Computed values

- NaLiBF5 (space group No. 15): PBEsol mean electronic relative permittivity 1.813, long-wavelength refractive index (mean over directions) 1.347
- rock-salt CaO, at 4 gigapascals: LDA mean electronic relative permittivity 3.902, long-wavelength refractive index (mean over directions) 1.975, birefringence (extraordinary less ordinary index) 0.000; vs lab value: CaO (Fm-3m) at ambient pressure: electronic permittivity 3.27; CaO (cubic, Fm-3m) at ambient pressure: refractive index 1.83 (at 589 nm, light microscopy)
- Cd2SiS4 (space group No. 121), uniaxial strain ∥ [100]: +2%: r²SCAN+D4 mean electronic relative permittivity 4.848, long-wavelength refractive index (mean over directions) 2.202
- Sr2BiSbO6 (space group No. 148), at 8 gigapascals: EV93 mean electronic relative permittivity 4.646, long-wavelength refractive index (mean over directions) 2.155, birefringence (extraordinary less ordinary index) -0.094
- CdTlGaSe2Te2 (space group No. 5): r2SCAN (remark: doubtful) mean electronic relative permittivity 8.959, long-wavelength refractive index (mean over directions) 2.993
- CdAgCl3 (space group No. 162): r²SCAN+D4 mean electronic relative permittivity 3.556, long-wavelength refractive index (mean over directions) 1.886, birefringence (extraordinary less ordinary index) -0.121
- CsYIn2BrCl5 (space group No. 1): r2SCAN mean electronic relative permittivity 3.147, long-wavelength refractive index (mean over directions) 1.774
- ordered YAl0.5Ga0.5WO6 (space group No. 147), constrained to the Sc2AlGaW2O12 lattice: r²SCAN+D3(BJ)-ATM mean electronic relative permittivity 4.541, long-wavelength refractive index (mean over directions) 2.131, birefringence (extraordinary less ordinary index) -0.059
- KB2TaO6 (space group No. 148): r²SCAN+D3(BJ) mean electronic relative permittivity 3.175, long-wavelength refractive index (mean over directions) 1.782, birefringence (extraordinary less ordinary index) -0.262
- Zn3InAlS6 (space group No. 146): r2SCAN mean electronic relative permittivity 5.213, long-wavelength refractive index (mean over directions) 2.283, birefringence (extraordinary less ordinary index) 0.023
- BeZnTeS (space group Pm): r2SCAN mean electronic relative permittivity 6.400, long-wavelength refractive index (mean over directions) 2.530
- TiAs2O6F2 (space group P-3m1): GAM mean electronic relative permittivity 3.584, long-wavelength refractive index (mean over directions) 1.893, birefringence (extraordinary less ordinary index) -0.326
- TlIn4I2Br3 (space group No. 44): PBEsol (remark: doubtful) mean electronic relative permittivity 7.609, long-wavelength refractive index (mean over directions) 2.759
- Al5C3N (space group P63mc), +1.5% biaxial strain in the (10-10) plane: r²SCAN+D3(BJ)-ATM mean electronic relative permittivity 6.554, long-wavelength refractive index (mean over directions) 2.560
- Bi2Se3 (space group No. 11), -4.5% isotropic strain within the (100) plane: PBEsol (remark: doubtful) mean electronic relative permittivity 16.84, long-wavelength refractive index (mean over directions) 4.104; vs lab value: unstrained Bi2Se3 (R-3m): electronic permittivity 29 (in the basal plane, 298 K, from oscillator fit, free-carrier term separated, infrared reflectance)
- SrSnO3 (space group Imma): r2SCAN mean electronic relative permittivity 3.967, long-wavelength refractive index (mean over directions) 1.992
- Sr3CaSO3 (space group No. 38): r²SCAN+D3(BJ)-ATM mean electronic relative permittivity 3.891, long-wavelength refractive index (mean over directions) 1.973
- BaSrCdAs2 (space group No. 36): PBEsol (remark: doubtful) mean electronic relative permittivity 11.05, long-wavelength refractive index (mean over directions) 3.324
- ordered Rb3Au2Br0.5Cl0.5 (space group No. 139), constrained to the Cs6Au4BrCl lattice: PBEsol (remark: doubtful) mean electronic relative permittivity 4.334, long-wavelength refractive index (mean over directions) 2.082
- Ag2InF5 (space group No. 71): PBEsol (remark: doubtful) mean electronic relative permittivity 3.230, long-wavelength refractive index (mean over directions) 1.797
- HgZn5S5Se (space group P3m1): PBEsol (remark: doubtful) mean electronic relative permittivity 6.986, mean lattice thermal conductivity at 300 K 3.564 W/(m K), lattice thermal conductivity across the c axis at 300 K 4.746 W/(m K), lattice thermal conductivity along the c axis at 300 K 1.200 W/(m K), mean lattice thermal conductivity at 300 K with a single isotope of each element 3.708 W/(m K), long-wavelength refractive index (mean over directions) 2.643
- IrAsTe (space group P213): r2SCAN mean electronic relative permittivity 17.07, long-wavelength refractive index (mean over directions) 4.132, birefringence (extraordinary less ordinary index) 0.000
- NbRhGe (space group No. 216): PBEsol (remark: doubtful) mean electronic relative permittivity 22.83, long-wavelength refractive index (mean over directions) 4.778
- tialite (Al2TiO5), uniaxial strain ∥ [010]: +1.2%: r²SCAN+D3(BJ)-ATM mean electronic relative permittivity 3.855, long-wavelength refractive index (mean over directions) 1.964; vs lab value: unstrained Al2TiO5 (Cmcm): refractive index 2.06 (at 589 nm, greatest principal value)